Calculated properties

When V2Ta3W2C7 (space group R3m) is calculated with SG4, the mean density of states in a window of roughly ±0.4 eV centred on E_F is 0.464 states/eV per atom.

When CaHgGe (space group Pnma) is calculated with LDA, the mean density of states in a window of roughly ±0.4 eV centred on E_F is 0.291 states/eV per atom and the ΔE relative to P63/mmc is -25.20 meV atom⁻¹.

We ran HISS on Ta2MoWSi2C6 (space group Cm) (+2.4% biaxial strain in the (001) plane, other dimensions held) and found that its mean density of states in a window of roughly ±0.4 eV centred on E_F is 0.254 states/eV per atom, its total energy per atom referenced to zero strain is 23.64 meV atom⁻¹ and its mean in-plane normal stress in the tension-positive convention is 12.36 GPa.

We ran HSE12 on FeSi5 (space group I4/mcm) and found that its mean density of states in a window of roughly ±0.4 eV centred on E_F is 0.295 states/eV per atom.

We ran MS-PBEl on Co2CuPtIr2Si6 (space group Pm) (remark: doubtful: the cells may differ in a second way, such as a distortion that only some of them made, so their differences needn't come from the stated change) and found that its mean density of states in a window of roughly ±0.4 eV centred on E_F is 0.355 states/eV per atom.

We ran GGA-PBEsol on SnGePb4 (space group P-3m1) (at a pressure of 3 GPa) and found that its mean density of states in a window of roughly ±0.4 eV centred on E_F is 0.270 states/eV per atom.

We ran HSE on Li7Mn5O12 (space group P2/m) (-1% biaxial strain in the (100) plane) and found that its mean density of states in a window of roughly ±0.4 eV centred on E_F is 0.075 states/eV per atom, its spin polarisation in the vicinity of the Fermi level is -100 % and its maximum site-projected spin moment is 2.261 μ_B.

We ran r²SCAN on TiMnIrRu (space group F-43m) and found that its mean density of states in a window of roughly ±0.4 eV centred on E_F is 0.597 states/eV per atom, its spin polarisation in the vicinity of the Fermi level is 75.46 % and its maximum site-projected spin moment is 3.797 μ_B.

We ran BEEF-vdW on Ti5CrMn6 (space group Immm) (-1.5% uniaxial strain along [010]) and found that its mean density of states in a window of roughly ±0.4 eV centred on E_F is 0.977 states/eV per atom.

When BaCa3Rh6Cu2 (space group R3m) (lattice fixed to that of BaCa3Pt6Cu2) is calculated with HSE, the mean density of states in a window of roughly ±0.4 eV centred on E_F is 0.634 states/eV per atom.

We ran rev-vdW-DF2 on VMo3Se7Te (space group P3m1) and found that its mean density of states in a window of roughly ±0.4 eV centred on E_F is 0.253 states/eV per atom, its spin polarisation in the vicinity of the Fermi level is -13.07 % and its maximum site-projected spin moment is 0.826 μ_B.

We ran HSE on Mg2Ti3GaO8 (space group R-3m) (lattice fixed to that of Mg2Al3GaO8) and found that its mean density of states in a window of roughly ±0.4 eV centred on E_F is 0.219 states/eV per atom.

We ran r²SCAN on CoNiAlSi2 (space group P21/m) and found that its mean density of states in a window of roughly ±0.4 eV centred on E_F is 0.220 states/eV per atom and its energy relative to the P2/c ordering is 2.930 meV atom⁻¹.

We ran GGA-PBEsol on Sn9Si7 (space group P3m1) (biaxially strained by +1.5% in the (0001) plane, cell otherwise fixed) and found that its mean density of states in a window of roughly ±0.4 eV centred on E_F is 0.176 states/eV per atom, its total energy per atom referenced to zero strain is 4.835 meV atom⁻¹ and its mean in-plane normal stress in the tension-positive convention is 1.749 GPa.

We ran r²SCAN on Pb3In2Zn2P4 (space group P-3m1) and found that its mean density of states in a window of roughly ±0.4 eV centred on E_F is 0.254 states/eV per atom.

When V2MoS8 (space group Cmm2) is calculated with rev-vdW-DF2, the mean density of states in a window of roughly ±0.4 eV centred on E_F is 0.379 states/eV per atom.

When cubic BaMoO3 is calculated with WC, the mean density of states in a window of roughly ±0.4 eV centred on E_F is 0.387 states/eV per atom.

When Ga6Al2N5Sb3 (space group R3m) is calculated with GGA-PBEsol, the mean density of states in a window of roughly ±0.4 eV centred on E_F is 0.165 states/eV per atom.

When FeCr2S4 (iron chromium sulfide) (space group Fd-3m) is calculated with LDA, the mean density of states in a window of roughly ±0.4 eV centred on E_F is 0.619 states/eV per atom, the spin polarisation in the vicinity of the Fermi level is 71.83 % and the maximum site-projected spin moment is 2.590 μ_B. When it is measured, the ordered moment is 4.2 μB (for Fe, at 4.2 K, by neutron diffraction, on a powder).

We ran r²SCAN+rVV10 on CoCu6Al7 (space group P2/m) (biaxially strained by +1.5% in the (001) plane, cell otherwise fixed) (remark: doubtful: the k-mesh, or the interpolation on it, may be too coarse) and found that its mean density of states in a window of roughly ±0.4 eV centred on E_F is 0.251 states/eV per atom.

When CrPt9Ag2 (space group P4/mmm) is calculated with HISS, the mean density of states in a window of roughly ±0.4 eV centred on E_F is 0.503 states/eV per atom, the spin polarisation in the vicinity of the Fermi level is 3.99 % and the maximum site-projected spin moment is 3.292 μ_B.

We ran r²SCAN on Y3MnAl3SiGe (space group P-6) (ferromagnetic (0001) planes stacked antiferromagnetically) and found that its mean density of states in a window of roughly ±0.4 eV centred on E_F is 0.326 states/eV per atom and its maximum site-projected spin moment is 3.065 μ_B.

When Ti4Co2AgIn4 (space group P2/m) (+2.4% biaxial strain in the (001) plane) is calculated with GGA-PBEsol (remark: doubtful: the average over energy may be far from the value at the Fermi level itself, and can even change the other way), the mean density of states in a window of roughly ±0.4 eV centred on E_F is 0.719 states/eV per atom.

When In4CdS3 (space group P2/c) is calculated with HSE, the mean density of states in a window of roughly ±0.4 eV centred on E_F is 0.217 states/eV per atom.